First-principles data

r2SCAN+rVV10 gives Ni$_{2}$GeO$_{6}$ [C2/m, monoclinic] a mean Ni-site bond distance (CN = 6) of 1.864 Å. r2SCAN gives rhodium copper silicide (Rh$_{2}$CuSi) [Immm, orthorhombic] a N(E) within ~0.4 eV of E$_{F}$ of 0.421 states/eV per atom. r2SCAN predicts that cesium potassium indium chloride (CsK$_{2}$InCl$_{6}$) [R3, rhombohedral] (biaxially strained by -2% in the (0001) plane) has an out-of-plane strain normal to (0001) of 2.713 %. r2SCAN0 gives CdGa2SnAs4 [I-42m] a calculated VBM–CBM gap of 1.34 eV. r2SCAN+SOC predicts that ReIr5 [Cmmm] (+3% biaxial strain in the (001) plane, other dimensions held) has a calculated VBM–CBM gap of 0.00 eV. r2SCAN predicts that lithium rubidium sodium sulfide (LiRbNa$_{2}$S$_{2}$) [P4mm, tetragonal] has a hole effective mass m$_{h}$* harmonically averaged over directions of 1.031 m0. HISS gives tantalum nickel silicide (TaNiSi) [F$\bar{4}$3m, cubic] (biaxially strained by +1% in the (001) plane) a min. optical phonon freq. at Γ (imag. as negative) of 240.4 1/cm. MACE-MPA-0 (machine-learned potential) predicts that Ni$_{6}$Ge$_{2}$Si [P$\bar{6}$, hexagonal] has an elastic modulus C$_{44}$ of 91.56 GPa, a Poisson's ratio from the Hill-averaged bulk and shear moduli of 0.332, a longitudinal sound velocity v$_{l}$ (polycrystalline) of 5.733 km/s, a polycrystalline shear wave velocity of 2.873 km/s and an elastic Debye temperature θ$_{D}$ of 423.4 K. r2SCAN gives Au$_{2}$V$_{4}$CN [P$\bar{3}$m1, trigonal] an a-axis length of 2.933 Å, a unit-cell parameter c of 13.18 Å, a density of 10.55 g/cm3 and a ⟨d$_{NN}$⟩ of 2.196 Å. HSEsol predicts that AuCuAl intermetallic [P3m1, trigonal] has a V/N of 14.3 Å^3/atom. LDA predicts that Cu$_{3}$Al$_{5}$ intermetallic [Pmm2, orthorhombic] has a V/N of 13.6 Å^3/atom. PBEsol+DMFT predicts that Ti$_{3}$Mn$_{2}$Fe intermetallic [P4/mmm, tetragonal] has a largest screened d-shell local moment in the paramagnetic phase of 0.423 μB, a largest instantaneous d-shell magnetic moment of 1.942 μB and a quasiparticle mass enhancement of 1.388. r2SCAN gives LiAgTa2O6 [R3] a V/N of 11.5 Å^3/atom. PBEsol gives PNO [I2$_{1}$2$_{1}$2$_{1}$, orthorhombic] (+1.6% axial strain in the [100] direction) a min. optical phonon freq. at Γ (imag. as negative) of 209.8 1/cm, an average high-frequency dielectric constant of 3.210 and an isotropically averaged refractive index n(λ → ∞) of 1.792. HSE06 gives magnesium zinc oxide (Mg$_{5}$ZnO$_{6}$) [P31m, trigonal] a calculated VBM–CBM gap of 4.61 eV. r2SCAN gives B11 AgTi [P4/nmm, tetragonal] an a-axis length of 2.900 Å, a unit-cell parameter c of 8.150 Å, a density of 7.548 g/cm3, a ⟨d$_{NN}$⟩ of 2.844 Å, a shortest Ti–X distance (X in the first shell) of 2.788 Å and a d$_{max}$ from Ti to its first coordination shell of 2.930 Å. Experimentally, it has a = 2.903 Å.